DFT results

Compound & Symmetry & System & Functional & Remark & Result & experiment \\
\hline
Cu$_{3}$AgIn$_{5}$ & I$\bar{4}$m2 & - & DFT (PBEsol) & - & reflectance at 589 nm 73.20 %; refractive index at 589 nm 1.995; extinction coefficient at 589 nm 4.562; refractive index at 193 nm 0.607; extinction coefficient at 193 nm 1.709 & - \\
PdPbS$_{2}$Te & C2/m & - & vdW-DF-C09 & doubtful: it includes the strain energy of another functional's geometry & energy of formation -0.37 eV per atom & - \\
In$_{3}$GaSb$_{4}$ & P4/mmm & - & PET-MAD-S 1.6 (machine-learned potential) & - & energy of formation 0.00 eV per atom & - \\
NbAu2 & P6/mmm & +3% biaxial strain in the (0001) plane, other dimensions held & WC & - & density of states within about 0.2 eV of the Fermi level 0.343 states/eV per atom & - \\
Y3Ir3Sn & Cmcm & - & r2SCAN meta-GGA & - & energy of formation -0.87 eV per atom & - \\
HfZr$_{3}$S$_{3}$Se$_{5}$ & Cm & under an applied pressure of 8 GPa & EV93 & doubtful: the gap is so narrow that the bands may be crossed or inverted & theoretical band gap 0.03 eV & - \\
Al$_{2}$LaSi$_{2}$ & P4/mmm & - & WC & doubtful & density of states within about 0.2 eV of the Fermi level 0.457 states/eV per atom & - \\
TaNbW$_{2}$Ru$_{4}$Co$_{8}$ & I4mm & - & r2SCAN meta-GGA & - & energy of formation 0.02 eV per atom & - \\
Co2Al2Sn & P-3m1 & on the lattice of Co2Al2Ge & LAK & - & density of states within about 0.2 eV of the Fermi level 0.549 states/eV per atom & - \\
W2Ru5Ni & Amm2 & +2% biaxial strain in the (001) plane, other dimensions held & r2SCAN meta-GGA & doubtful: the average over energy may be far from the value at the Fermi level itself, and can even change the other way & density of states within about 0.2 eV of the Fermi level 0.682 states/eV per atom & - \\
LiBa2PtO6 & P4/mmm & P4/mmm order with 67% unlike pairs & DFT (PBEsol) & - & volume 13.1 Å³ per atom & - \\
Al$_{5}$P$_{4}$As & R$\bar{3}$m & - & DFT (PBEsol) & - & density of states within about 0.2 eV of the Fermi level 0.310 states/eV per atom; shear modulus (Hill average) 51.62 GPa; Young's modulus (Hill average) 132.8 GPa; elastic constant C11 170.3 GPa; elastic constant C12 66.32 GPa; elastic constant C13 76.20 GPa & - \\
Na$_{2}$LiCa$_{6}$N$_{3}$Te$_{3}$ & C2/m & - & PET-OMat-S (machine-learned potential) & without LO-TO splitting & top optical phonon 408 cm⁻¹ & - \\
Mg$_{4}$InSe$_{5}$ & I4/mmm & - & PET-OMAD-S (machine-learned potential) & without LO-TO splitting & top optical phonon 238 cm⁻¹ & - \\
Hf$_{3}$TiC$_{2}$S$_{2}$ & P$\bar{3}$m1 & - & r2SCAN meta-GGA & - & theoretical band gap 0.00 eV & - \\
Co$_{2}$AgCuAl$_{6}$ & P3m1 & under an applied pressure of 6 GPa & r2SCAN meta-GGA & - & lattice constant a 4.019 Å; lattice constant c 10.01 Å; density 5.351 g/cm³; mean distance to the nearest neighbour 2.369 Å; shortest distance from Co to its first shell of neighbours 2.306 Å; longest distance from Co to its first shell of neighbours 2.750 Å & - \\
La3Au3Bi2AsH3 & R3 & - & r2SCAN meta-GGA & - & bulk modulus 71 GPa & - \\
Nb$_{3}$CAs & Cmcm & in the V$_{3}$CAs lattice & r2SCAN meta-GGA & - & bulk modulus 491 GPa & - \\
AlCo$_{3}$ & Pm$\bar{3}$m & biaxially strained by +3% in the (001) plane & EAM (force field) & - & energy relative to the unstrained cell 12.63 meV/atom; mean in-plane stress, positive in tension 5.539 GPa & - \\
Ti6CoAg & I4/mmm & - & HSE03 & - & density of states within about 0.2 eV of the Fermi level 0.852 states/eV per atom & - \\
CoFe & C2/m & biaxially strained by +3% in the (001) plane & EAM (force field) & doubtful: this method may have relaxed the cell to another structure than the given one & energy relative to the unstrained cell -12.50 meV/atom; mean in-plane stress, positive in tension -1.656 GPa & - \\
Zr3NbGa2C2 & P-3m1 & P-3m1 order with 0% unlike pairs & OFR2 & doubtful: it includes the strain energy of another functional's geometry & energy relative to the P3m1 order 9.542 meV/atom & - \\
LiMn$_{3}$C & Pm$\bar{3}$m & - & DFT-LDA & doubtful: it includes the strain energy of another functional's geometry & energy of formation 0.20 eV per atom & - \\
CuPtAgAl & F-43m & - & DFT (PBEsol) & - & density of states within about 0.2 eV of the Fermi level 0.321 states/eV per atom; mean Fermi velocity 10.62 10⁵ m/s & - \\
KYFeCl6 & P312 & - & r2SCAN meta-GGA & - & net moment 0.44 μB per atom & - \\
InSbTe$_{2}$ & P4/mmm & - & HSE06 hybrid DFT & - & volume 30.4 Å³ per atom & - \\
La$_{2}$NiCdO$_{6}$ & R3 & ordered, space group R3, 43% unlike pairs & PET-MAD-S 1.6+D3(BJ) (machine-learned potential) & - & shear modulus (Hill average) 40.55 GPa; Young's modulus (Hill average) 111.0 GPa; highest zone-centre vibration of the computed cell 702.0 cm⁻¹; energy relative to the R-3 order with 57% unlike pairs 96.35 meV/atom; Poisson's ratio (Hill average) 0.369; longitudinal speed of sound in a polycrystal 5.256 km/s & - \\
sulfurous anhydride & Fdd2 & - & PET-OMAD-S (machine-learned potential) & - & volume 22.3 Å³ per atom & SO2 (Aea2): volume = 18.45 Å³/atom (143 K, diffraction) \\
CdPb$_{4}$S$_{3}$Se$_{2}$ & I4/mmm & - & HSE06 hybrid DFT & - & theoretical smallest direct gap 1.370 eV & - \\
TaNbSSe$_{3}$ & P$\bar{3}$m1 & under an applied pressure of 8 GPa & HISS & - & density of states within about 0.4 eV of the Fermi level 0.557 states/eV per atom & - \\
wurtzite-derived beta-copper(I) gallium oxide & - & biaxially strained by -1.6% in the (010) plane & HSE06 hybrid DFT & - & theoretical band gap 1.03 eV & unstrained CuGaO2 (Pna21): band gap = 1.47 eV (powder, diffuse reflectance absorption edge) \\
AsF4 & P1 & - & rev-vdW-DF2 & - & theoretical band gap 4.41 eV & - \\